{"formula": "ordered Cd₀.₂₅Zn₀.₇₅O", "sg": "No. 8", "case": "P1 chemical order, 46% hetero-pairs", "observed": "Cd0.25Zn0.75O (alloy, P63mc): band gap = 2.46 eV (film, near-band-edge luminescence)", "xc": "mBJ", "calculated bandgap [eV]": 2.12}
{"formula": "YTaO₄ (yttrium tantalate)", "sg": "No. 115", "observed": "YTaO4 (phase not stated): optical gap = 5.1 eV (absorbance spectrum)", "xc": "PBE0@PBE", "calculated bandgap [eV]": 5.06}
{"formula": "ZrCoH₃ (zirconium cobalt hydride)", "sg": "No. 63", "case": "ferromagnetic configuration", "xc": "r2SCAN meta-GGA", "calculated bandgap [eV]": 0.00}
{"formula": "C15 Fe₂Zr", "sg": "No. 227", "xc": "PW91", "calculated bandgap [eV]": 0.00}
{"formula": "GeSn4S2Te3", "sg": "I4mm", "xc": "HSEsol", "calculated bandgap [eV]": 0.25}
{"formula": "TiO₂ (titanium dioxide)", "sg": "No. 137", "observed": "TiO2 (phase not stated): band gap = 3.03 eV (0 K)", "xc": "GW (G0W0@PBE)", "calculated bandgap [eV]": 3.87}
{"formula": "Hg2ZnTe3", "sg": "C2", "case": "+1% uniaxial strain along [100], other dimensions held", "xc": "DFT (PBE)", "calculated bandgap [eV]": 0.67}
{"formula": "ordered SnS₀.₃₇₅Se₀.₆₂₅", "sg": "No. 12", "case": "keeping the Ge₈S₃Se₅ lattice", "xc": "PW91", "calculated bandgap [eV]": 0.00}
{"formula": "LiPb2O6I", "sg": "Fm-3m", "xc": "DFT (PBE)", "calculated bandgap [eV]": 2.31}
{"formula": "AlGa₂In₃P₆", "sg": "No. 157", "case": "+2% biaxial strain parallel to (0001), zero out-of-plane strain", "xc": "HSE06@PBE", "calculated bandgap [eV]": 1.53}
{"formula": "GeSc₂Se₂Te₂", "sg": "No. 119", "case": "(001) in-plane biaxial strain of +1.6%", "xc": "HSE06 hybrid DFT", "remark": "doubtful: the step to a band edge, which was taken from another method's bands, may not hold here", "calculated bandgap [eV]": 0.81}
{"formula": "Ni3Ag2Cu3In4", "sg": "P3m1", "xc": "DFT (PBEsol)", "calculated bandgap [eV]": 0.00}